PET-OMat-S (machine-learned potential) run on MgLaNi2Ge2 (P-3m1) finished: V/N = 17.9 A^3/atom
PET-MAD-S 1.6 (machine-learned potential) run on Ga4Sn2TeS (I-4) finished: softest optical mode frequency at q = 0 (negative if unstable) = 49.54 cm⁻¹
DFT-PBEsol run on RbTe₄TlY₂ (#187) finished: V/N = 34.5 A^3/atom
GAM run on CuSn (#166) (remark: doubtful: it relaxed to a cell whose proportions differ from the given one's by over 8%) finished: V/N = 19.1 A^3/atom; vs experiment: CuSn (P63/mmc): volume = 19.33 Å³/atom (diffraction)